Simulation summary

Calculations on CdAu4K2S4 (#72) with HSE06@PBE yield a calculated minimum direct band gap of 3.023 eV. Calculations on Ni4YLuSi4 (#12) with SevenNet-l3i5 (machine-learned potential) yield a formation energy per atom of -0.9 eV per atom. With LDA, we obtain for MgAu4S6 (R-3m) a volume per atom of 24 Å^3/atom. Calculations on Ni2CrMo (#123) (+2.4% biaxial strain in the (001) plane) with PBE (remark: doubtful) yield a volume per atom of 12 Å^3/atom. Calculations on CaCdS2O8 (Amm2) (+2.4% uniaxial strain along [100]) with LDA yield an electron effective mass of 0.53 m0. Calculations on ordered In0.5Ga0.5Se (#156) (+1.5% uniaxial strain along [11-20]) with r2SCAN+rVV10 yield a hole conductivity effective mass (directional harmonic mean) of 0.207 m0. With r2SCAN, we obtain for Ga4Al2P5As (Pmm2) an electron effective mass of 0.38 m0. With PBE, we obtain for ZnCuMg2O4 (#99) a volume per atom of 10 Å^3/atom. With GFN1-xTB (tight binding), we obtain for an atomically thin sheet of CuI (cuprous iodide) a calculated minimum direct band gap of 4.117 eV. With r2SCAN, we obtain for AgRbO (#139) (-1% biaxial strain in the (001) plane) a lattice parameter a of 9.936 Å, a unit-cell parameter c of 5.838 Å, a ρ of 4.825 g/cm3, a ⟨d_NN⟩ of 2.295 Å, a distance from oxygen to the closest atom in its first coordination shell of 2.046 Å and a distance from O to its farthest first-shell neighbor of 2.046 Å. In experiments on unstrained AgRbO (I4/mmm), a = 10.025, c = 5.67 Å. Calculations on Sn4S2TeSe (#6) (-1.2% biaxial strain in the (001) plane) with optB88-vdW yield a hole conductivity effective mass (directional harmonic mean) of 0.571 m0. With PBEsol, we obtain for MoTiN2 (#164) a volume per atom of 10 Å^3/atom. With PBE, we obtain for AlGaIn2O6 (#8) (+1.6% uniaxial strain along [010]) a distance from O to its farthest first-shell neighbor of 2.222 Å and a strain averaged over the two transverse directions of -0.443 %. With PBEsol, we obtain for LiSbS2 (C2/c) (+0.8% uniaxial strain along [010]) a lattice parameter a of 7.583 Å, a b of 7.668 Å, a unit-cell parameter c of 6.642 Å, a ρ of 4.033 g/cm3, a ⟨d_NN⟩ of 2.595 Å and a strain averaged over the two transverse directions of -0.127 %. Measurements on LiSbS2 (C2/c) find a = 8.021, b = 7.924, c = 6.699 Å (293 K, powder X-ray diffraction, on the paper's own axes). Calculations on InGaPSb (#25) (-2% biaxial strain in the (001) plane) with PBE yield a volume per atom of 27 Å^3/atom. Calculations on ordered AlP0.25Sb0.75 (#25) (-1% biaxial strain in the (001) plane) with PET-OMat-S (machine-learned potential) yield a strain energy of 1.545 meV atom⁻¹ and a ⟨σ_∥⟩ (tension positive) of -0.887 GPa. Calculations on MoHfCN (#156) (-2.4% biaxial strain in the (0001) plane) with MACE-MPA-0 (machine-learned potential) yield a strain energy of 20.39 meV atom⁻¹ and a ⟨σ_∥⟩ (tension positive) of -12.54 GPa. Calculations on rhombohedral LaAlO3 (R-3c) with PBEsol yield a lattice parameter a of 5.353 Å, a unit-cell parameter c of 13.04 Å, a ρ of 6.583 g/cm3, a ⟨d_NN⟩ of 2.016 Å, a distance from lanthanum to the closest atom in its first coordination shell of 2.482 Å and a distance from La to its farthest first-shell neighbor of 2.871 Å. In the lab, it shows a = 3.791 Å (perovskite, 298 K, pseudocubic) and a density of 6.51 g/cm³ (rhombohedral perovskite). Calculations on ZrVCSn (Pmm2) with PBE yield a lowest Γ-point phonon frequency excluding acoustic modes (imaginary reported as negative) of -51.55 cm⁻¹. With WC, we obtain for tetragonal titanium dihydride (remark: doubtful) a mean carrier speed at the Fermi energy of 2.404 10⁵ m/s. Calculations on ordered Zr0.75Hf0.25O2 (#123) (at 4.5 GPa) with PBE+rVV10L (remark: doubtful) yield a hole conductivity effective mass (directional harmonic mean) of 0.710 m0. Calculations on CoZnTe2 (P-3m1) (+0.75% uniaxial strain along [11-20]) with RPBE yield a calculated bandgap of 0.0 eV. Calculations on Hf2GeSiO8 (#82) (+1.6% biaxial strain in the (001) plane) with PBEsol yield a volume per atom of 10 Å^3/atom. With PBEsol, we obtain for L21 SnFe2Ti (-1.5% biaxial strain in the (001) plane) a volume per atom of 13 Å^3/atom. As measured, unstrained SnFe2Ti (Fm-3m) has a volume of 14.01 Å³/atom (diffraction). With PBE, we obtain for Al2GaSb3 (#156) (-2.4% uniaxial strain along [0001]) a lowest Γ-point phonon frequency excluding acoustic modes (imaginary reported as negative) of 39.65 cm⁻¹. With r2SCAN, we obtain for Y2InN3 (I4/mmm) a calculated bandgap of 1.2 eV. Calculations on gallium(III) antimonide-I (+2% uniaxial strain along [111]) with PBE yield a lowest Γ-point phonon frequency excluding acoustic modes (imaginary reported as negative) of 206.2 cm⁻¹. With PBEsol, we obtain for Bi3GaIn2 (#44) (remark: without LO-TO splitting) a highest-frequency Γ mode without LO–TO splitting of 170 cm⁻¹. With rVV10, we obtain for GaB3N2P2 (#25) a lattice parameter a of 3.076 Å, a b of 6.763 Å, a unit-cell parameter c of 5.375 Å, a ρ of 2.853 g/cm3 and a ⟨d_NN⟩ of 1.621 Å. Calculations on LiC6 (P6/mmm) (+3% biaxial strain in the (0001) plane) with WC (remark: without LO-TO splitting) yield a highest-frequency Γ mode without LO–TO splitting of 1255 cm⁻¹. As measured, unstrained LiC6 (P6/mmm) has a highest zone-centre phonon of 1595 cm⁻¹ (Raman). With PBEsol, we obtain for ordered Cd0.5Zn0.5O (#115) (+1.2% biaxial strain in the (001) plane) a lattice strain Δd/d_0 of the (001) planes of -1.918 %. Calculations on Cu6NiPt (#123) (+4.5% biaxial strain in the (001) plane) with PBEsol yield a volume per atom of 12 Å^3/atom.